Computed values

[rev-vdW-DF2] Bi3Se4 (#166), +1% uniaxial strain along [0001]: volume = 29 A^3/atom; vs experiment: unstrained Bi3Se4 (R-3m): volume 29.67 Å³/atom (diffraction)
[PET-OMat-S (machine-learned potential)] Be2Cd3Se2Te3 (#160) (remark: without LO-TO splitting): highest phonon wavenumber at q = 0 (without LO–TO splitting) = 475 cm⁻¹
[DFT (r2SCAN)] PdHg2Zn2 (#166): volume = 17 A^3/atom
[HSE06+D3(BJ)] C2H3N5O2 (#19): calculated lowest direct bandgap = 4.972 eV
[hybrid DFT (HSE06)] NbMn4Co (#216) (remark: doubtful: the cell isn't fully relaxed): net spin moment = 2.5 μB/atom
[DFT (r2SCAN)] PbMgSn2Se4 (#65): calculated VBM–CBM gap = 0.0 eV
[rev-vdW-DF2] TiSn3Se8 (#164): volume = 25 A^3/atom
[DFT (r2SCAN)] rock-salt VN (#225), on the lattice of TiN: DOS within ~0.2 eV of E_F = 0.987 states/eV per atom, average electron speed at the Fermi level = 2.885 10⁵ m/s, spin polarization around the Fermi energy = 71.02 %, largest single-site spin moment (m_max) = 1.461 μ_B
[DFT-PBEsol] SrV10O15 (#64), +1% uniaxial strain along [010]: volume = 10 A^3/atom; vs experiment: unstrained SrV10O15 (Cmce): volume 10.29 Å³/atom (diffraction)
[PET-OMat-S (machine-learned potential)] CuGe2As3 (#44): ΔH_f = 0.0 eV/atom
[DFT (r2SCAN)] Cu2HgGeSe2Te2 (#38): energy per atom referenced to the Fmm2 atomic arrangement = 2.662 meV per atom
[BLYP] Os2Sb2TeS (#2): m_e* = 0.48 m0
[DFT-PBEsol] Ba3Zn2Pb2Si2 (#8): DOS within ~0.2 eV of E_F = 0.300 states/eV per atom, Voigt–Reuss–Hill shear modulus = 28.65 GPa, Young's modulus E in the Hill approximation = 70.09 GPa, Poisson's ratio ν_H in the Hill approximation = 0.223, speed of sound (longitudinal, polycrystalline) = 3.552 km/s, v_t (polycrystal) = 2.120 km/s
[hybrid DFT (HSE06)] Pd2Sn3 (#164) (remark: doubtful: it includes the strain energy of another functional's geometry): ΔH_f = -0.4 eV/atom
[DFT-PBEsol] MnPt3Ni12 (#123): volume = 11 A^3/atom
[PBEsol+DMFT] Sc2AlCo3 (R-3m): calculated VBM–CBM gap = 0.0 eV